First-principles data

## hexagonal Fe3Sn
SCAN+rVV10 results
average volume per atom: 13.9 Å³ per atom
measured: volume 13.98 Å³/atom (diffraction)

## orthorhombic MgCd2Se3 [Cmc21]
PET-OMAD-S (machine-learned potential) results
average volume per atom: 27.5 Å³ per atom

## monoclinic PbGeSi4 [Cm]
r²SCAN results
average volume per atom: 23.2 Å³ per atom

## hexagonal PdNiBi [P-62m]
LDA results
average volume per atom: 16.8 Å³ per atom